Computed values

Tl$_{2}$Cd$_{3}$Te$_{4}$ in P$\bar{3}$m1, #164 / r²SCAN+rVV10 / shear modulus of elasticity 12 GPa / tensile modulus 32 GPa
BaPdS$_{2}$ in Cmcm, #63 / optB86b-vdW / magnetic moment per atom 0.0 Bohr magnetons per atom
Cu$_{2}$O(AsO$_{4}$) in C2/m, #12 / r²SCAN / maximum local magnetic moment 0.74 μB / J$_{s}$ 0.00 T / magnetic energy difference ΔE = E$_{other}$ − E$_{FM}$ (lowest-energy other order) -7.1 meV per magnetic atom
UPuBr6 in P-6 / r²SCAN+rVV10 (remark: the magnetic order is undecided) / maximum local magnetic moment 4.96 μB / J$_{s}$ 0.39 T / unsigned degree of spin polarisation at E$_{F}$ 100 % / magnetic energy difference ΔE = E$_{other}$ − E$_{FM}$ (lowest-energy other order) 3 meV per magnetic atom
Cs3GaCl6 in C2221 / r²SCAN+rVV10 / ΔE$_{f}$ -2.0 eV atom⁻¹
α-manganese sulfate / PBE / crystal density 3.32 g/cm^3 / formation energy ΔE$_{cp}$ relative to the most competing phases -47 meV atom⁻¹ / cohesive energy 4.64 eV atom⁻¹ [expt.: density 3.46 g/cm³ (α, X-ray density, from lattice constants)]
CsSnCl$_{3}$ (cesium tin chloride) in P$\bar{3}$m1, #164 / PBE / calculated electronic band gap 3.7 eV [expt.: CsSnCl3 (Pm-3m): optical gap 2.83 eV (at room temperature, by diffuse reflectance, on a powder)]
GeBr in P-3m1 / r²SCAN+rVV10 / magnetic moment per atom 0.0 Bohr magnetons per atom
W2Ru4GaSb in P4/mmm / r²SCAN / crystal density 13.41 g/cm^3 / formation energy ΔE$_{cp}$ relative to the most competing phases 204 meV atom⁻¹ / cohesive energy 5.79 eV atom⁻¹ / total DOS at the Fermi energy 0.58 per eV per atom
Mg$_{3}$MnSe$_{4}$ in P$\bar{4}$m2, #115 / r²SCAN+rVV10 / magnetic moment per atom 0.0 Bohr magnetons per atom
TlFeO2 in R3 / r²SCAN+U / crystal density 6.65 g/cm^3 / formation energy ΔE$_{cp}$ relative to the most competing phases 44 meV atom⁻¹
MnPb$_{8}$O in C2/m, #12 / r²SCAN / crystal density 10.42 g/cm^3 / formation energy ΔE$_{cp}$ relative to the most competing phases 36 meV atom⁻¹ / cohesive energy 3.21 eV atom⁻¹ / total DOS at the Fermi energy 0.43 per eV per atom